Calculated properties

With PBE, we obtain for Ga₃Y (Pm3̄m) a ΔE_f of -0.53 eV atom⁻¹.

With r2SCAN, we obtain for C₄MoTaZr₂ (C2/m) ((100) biaxial strain, ε = -1.5%) a distance from carbon to the furthest atom in its first coordination sphere of 2.307 Å and an out-of-plane strain normal to (100) of 0.941 %.

Calculations on a nanosheet of S₂Se₄Sn₃ (in-plane uniaxial ε = +2%, ⊥ shortest lattice translation) with r2SCAN yield an in-plane lateral strain of -0.507 %.

With PET-OMAD-S (machine-learned potential), we obtain for karrooite (magnesium dititanate) (+2% (100) biaxial strain, out-of-plane dimension fixed) a total energy per atom referenced to zero strain of 9.772 meV atom⁻¹ and a mean in-plane normal stress in the tension-positive convention of 6.600 GPa.

Calculations on Ba₂LaNbO₆ (C2/m) ((001) biaxial strain, ε = -2.4%) with r2SCAN yield a cell volume per atom of 15.8 Å^3/atom. In the lab, unstrained Ba2LaNbO6 (C2/m) shows a volume of 16.10 Å³/atom (diffraction).

With PBE, we obtain for CoMn (R3̄m) (remark: doubtful) a magnetic moment of 0.00 μB per atom.

With PBE, we obtain for AsCo₂S₂Sb (P2₁) a cell volume per atom of 15.6 Å^3/atom.

Calculations on HfSnS2Se2 (C2) with PBEsol yield a polycrystalline shear wave velocity of 1.188 km s⁻¹ and a Debye temperature derived from elastic moduli of 127.8 K.

With rev-vdW-DF2, we obtain for orthorhombic tin selenide (Pnma) ((100) biaxial strain, ε = +2.4%) an effective mass of electrons of 0.20 m_0.

Calculations on 4H-silicon carbide with PBE (remark: doubtful: it includes the strain energy of another functional's geometry) yield a relative total energy (P3m1 phase taken as zero) of -0.38 meV atom⁻¹.

With LDA, we obtain for BN₂Sc (Pmma) a theoretical E_gap of 0.35 eV.

Calculations on AsGa₃Sb₂ (I4̄m2) with r2SCAN yield a cell volume per atom of 26.7 Å^3/atom.

With PET-OMAD-S (machine-learned potential), we obtain for AlBi₂O₆Sc (P4/mmm) (external pressure of 4 GPa) a cell volume per atom of 11.6 Å^3/atom.

Calculations on simple cubic silicon with LDA yield an electronic DOS in a window of about ±0.2 eV centered on the Fermi energy of 0.423 states/eV per atom and an average electron speed at the Fermi level of 13.16 10⁵ m/s.

Calculations on LiYPCl (R3m) with PBE+D3(BJ) yield an effective mass of electrons of 0.78 m_0.

With revPBE+D3(BJ), we obtain for mercury telluride (HgTe) (F4̄3m) (+1.6% strain applied along the [001] axis) a cell volume per atom of 35.1 Å^3/atom. Experiment gives unstrained HgTe (F-43m) a volume of 33.85 Å³/atom (diffraction).